First-principles data

## tetragonal Na3WO4Cl (P4/nmm)
B3LYP results
volume: 17 A^3/atom
measured: volume 16.83 Å³/atom (293 K, diffraction)

## L21 Rh2CuSn
OFR2 results
volume: 14 A^3/atom
measured: volume 14.51 Å³/atom (diffraction)

## rock salt DyAs
vdW-DF-cx results
volume: 24 A^3/atom
measured: volume 24.14 Å³/atom (diffraction)

## rock salt CaO (Fm-3m)
LAK results
volume: 14 A^3/atom
measured: volume 13.92 Å³/atom (300 K, diffraction)

## rock salt YN
SCAN results
volume: 15 A^3/atom
measured: volume 14.65 Å³/atom (diffraction)

## monoclinic ThC2
revTPSS results
volume: 15 A^3/atom
measured: volume 14.69 Å³/atom (diffraction)

## defect chalcopyrite HgGa2Se4
LAK results
volume: 27 A^3/atom

## C54 TiSi2 (Fddd)
MS2 results
volume: 14 A^3/atom
measured: volume 14.14 Å³/atom (diffraction)

## α-WCl6
PBE0 results
volume: 35 A^3/atom
measured: volume 25.50 Å³/atom (diffraction)

## Zr2Ga (I4/mcm)
PBEsol results
volume: 20 A^3/atom
measured: volume 20.39 Å³/atom (diffraction)

## TbB2 (P6/mmm)
MACE-MPA-0 (a learned potential that was trained on PBE), at its own relaxed structure and not DFT's results
volume: 12 A^3/atom
measured: volume 12.20 Å³/atom (diffraction)

## hexagonal Hg3AsS4Br (P6_3mc)
vdW-DF3-opt2 results
volume: 25 A^3/atom

## monoclinic Zn2MoO4(TeO3) (P2_1)
MS2 results
volume: 14 A^3/atom
measured: volume 14.14 Å³/atom (293 K, diffraction)

## cubic YRh2 intermetallic (Fd-3m)
PBEsol results
volume: 17 A^3/atom
measured: volume 17.49 Å³/atom (diffraction)

## kesterite Cu2ZnGeS4
r²SCAN+D3 results
volume: 18 A^3/atom

## monoclinic CdP4 (cadmium phosphide) (P2_1/c)
rev-vdW-DF2 results
volume: 21 A^3/atom
measured: volume 20.67 Å³/atom (diffraction)

## A15 Cr3Ga
MS2 results
volume: 12 A^3/atom
measured: volume 12.58 Å³/atom (diffraction)

## FeB-type ThSi
r²SCAN-L results
volume: 24 A^3/atom
measured: volume 24.08 Å³/atom (diffraction)

## rock salt ZrN (Fm-3m)
MACE-MPA-0 (a learned potential that was trained on PBE), at its own relaxed structure and not DFT's results
volume: 12 A^3/atom
measured: volume 11.99 Å³/atom (diffraction)

## Be (P63/mmc)
PBEsol results
volume: 8 A^3/atom
measured: volume 8.11 Å³/atom (diffraction)

## orthorhombic PrNi intermetallic (Cmcm)
PBE0 results
volume: 22 A^3/atom
measured: volume 22.06 Å³/atom (diffraction)

## wakefieldite (YVO4)
HSEsol results
volume: 13 A^3/atom
measured: volume 13.28 Å³/atom (diffraction)

## L21 Ni2MnIn
PBE results
volume: 14 A^3/atom
measured: volume 14.01 Å³/atom (diffraction)

## orthorhombic LiEuPSe4 (Ama2)
r2SCAN results
volume: 26 A^3/atom